ScVSi2 in Pmma, at 2.5 GPa / DFT-PBE / mean density of states in a window of roughly ±0.2 eV centred on E_F: 0.879 states/eV per atom
Al3Y2BN6 in P3m1, #156 / DFT (r2SCAN) (remark: doubtful: it includes the strain energy of another functional's geometry) / formation energy per atom: -1.16 eV per atom
TiS in P-6m2, #187, uniaxially strained by -1% along [0001] / DFT-PBEsol / average transverse strain: 0.297 %
α-Sn / LDA+SOC / mean density of states in a window of roughly ±0.2 eV centred on E_F: 0.082 states/eV per atom
BiMgK in P4/nmm, #129 / hybrid DFT (HSE06) / calculated band gap E_g: 1.09 eV; vs lab value: band gap = 0.02 eV (single crystal, 5.2 K, scanning tunnelling spectroscopy)
GaB3N4 in Imm2, #44, under an applied pressure of 3 GPa / r2SCAN+rVV10 / unit-cell edge length a: 2.637 angstrom / b lattice parameter: 12.42 angstrom / c-axis lattice parameter: 4.733 angstrom / density: 3.389 g/cc / mean nearest-neighbor separation: 1.498 angstrom
Cd5S3Se2 in R3m, #160, uniaxially strained by +0.75% along [0001] / PBE+D4 / atomic volume: 26.8 Å3/atom
MgCd3Zn2S6 in P3m1, +2% biaxial strain in the (0001) plane, other dimensions held / DFT-PBE / conduction-band effective mass: 0.16 m_e
InZnLa6C2 in P4/mmm, #123, in the La6CdInC2 lattice / AM05 / calculated band gap E_g: 0.00 eV
Au2LiCsCl6 in I-4m2, #119, under an applied pressure of 1.5 GPa / MS2 / calculated minimum direct band gap: 0.254 eV
TiHfSi4 in Amm2, #38, under uniaxial strain of +1.5% in the [100] direction, other dimensions fixed / revPBE / mean density of states in a window of roughly ±0.2 eV centred on E_F: 0.249 states/eV per atom / ΔE vs. the undeformed cell: 2.846 meV/atom / uniaxial stress (tension positive): 3.981 GPa
Ti2TaWCo8 in R3m, +1% biaxial strain in the (0001) plane / EAM (force field) / ΔE vs. the undeformed cell: 2.493 meV/atom / mean biaxial stress (tension positive): 2.977 GPa